Calculated properties

In3BP4 (space group Imm2) (under biaxial strain of -2.4% in the (001) plane) was studied in PET-MAD-S 1.6 (machine-learned potential), where its atomic volume equals 22.3 A^3/atom.
In experiments on unstrained SrB2S4 (R-3), the volume is 21.93 Å³/atom (diffraction). Within r²SCAN, SrB2S4 (space group R-3) (under biaxial strain of +3% in the (0001) plane) is found to have an atomic volume of 23.4 A^3/atom.
CoRu2Ni3Si6 (space group P4mm) was studied in r²SCAN, where its atomic volume equals 11.9 A^3/atom.
TiNiSi3 (space group Cmmm) was studied in PBEsol, where its atomic volume equals 14.0 A^3/atom.
In3Al3P4As2 (space group P3m1) (under biaxial strain of +2% in the (0001) plane) was studied in PBEsol, where its atomic volume equals 24.3 A^3/atom.
Within HSE06, Zn2GaBiO6 (space group R3) is found to have an atomic volume of 11.0 A^3/atom.
Experiment gives NpSn3 (Pm-3m) a volume of 24.77 Å³/atom (diffraction). NpSn3 (space group Pm-3m) was studied in SevenNet-l3i5 (machine-learned potential), where its atomic volume equals 25.3 A^3/atom.
ordered SrAuP0.5As0.5 (space group P-6m2) was studied in rSCAN, where its atomic volume equals 24.1 A^3/atom.
Si7Ge2Sn5 (space group R3m) (pressurized to 2 GPa) was studied in r²SCAN, where its atomic volume equals 24.8 A^3/atom.
In experiments on GaSe (P63mc), the volume is 24.41 Å³/atom (diffraction). Within CHGNet 0.3.0+D3(BJ) (machine-learned potential), δ-gallium selenide (space group P6_3mc) is found to have an atomic volume of 23.8 A^3/atom.
Within LDA, ZrFeCo4 (space group F-43m) (under biaxial strain of -3.6% in the (001) plane) is found to have an atomic volume of 11.4 A^3/atom.
As measured, unstrained AuCu (P4/mmm) has a volume of 14.39 Å³/atom (diffraction). AuCu (space group Pm-3m) (under biaxial strain of -2.4% in the (001) plane) was studied in SG4, where its atomic volume equals 14.2 A^3/atom.
Within LDA, Cs2H2Te (space group C2/c) (under biaxial strain of +2% in the (010) plane) is found to have an atomic volume of 31.8 A^3/atom.
BAl4N2P3 (space group I-4m2) was studied in MACE-MPA-0 (machine-learned potential), where its atomic volume equals 14.2 A^3/atom.
C2F6Se (space group P2_1/m) was studied in r2SCAN+D3(BJ) (remark: doubtful: two programs disagree under rev-vdW-DF2), where its atomic volume equals 13.7 A^3/atom.
Within PBEsol, Cr2Mn (space group C2/m) (under biaxial strain of -3% in the (010) plane) is found to have an atomic volume of 10.5 A^3/atom.
Within PBEsol, CoNi2Sn4 (space group R-3m) is found to have an atomic volume of 17.9 A^3/atom.
Within GFN1-xTB (tight binding), In6PAs5 (space group C222) (+2% biaxial strain in the (100) plane) is found to have an atomic volume of 28.1 A^3/atom.
Within PBEsol, ordered Cd0.25Hg0.75S0.75Se0.25 (space group Amm2) is found to have an atomic volume of 26.2 A^3/atom.
Within r²SCAN, V5Se4 (space group I4/m) (under uniaxial strain of +4.5% in the [100] direction) is found to have an atomic volume of 16.2 A^3/atom.
Within r2SCAN+D3(BJ), C2N2O (space group Cmce) is found to have an atomic volume of 17.0 A^3/atom.
Sr2CoAsO6 (space group I4/m) was studied in PBEsol (remark: not the ground state), where its atomic volume equals 11.2 A^3/atom.
Sc3AuO6 (space group P-1) was studied in MACE-MPA-0 (machine-learned potential), where its atomic volume equals 11.9 A^3/atom.
Within SevenNet-0 (machine-learned potential), KVHFCl2 (space group Pmmm) is found to have an atomic volume of 20.8 A^3/atom.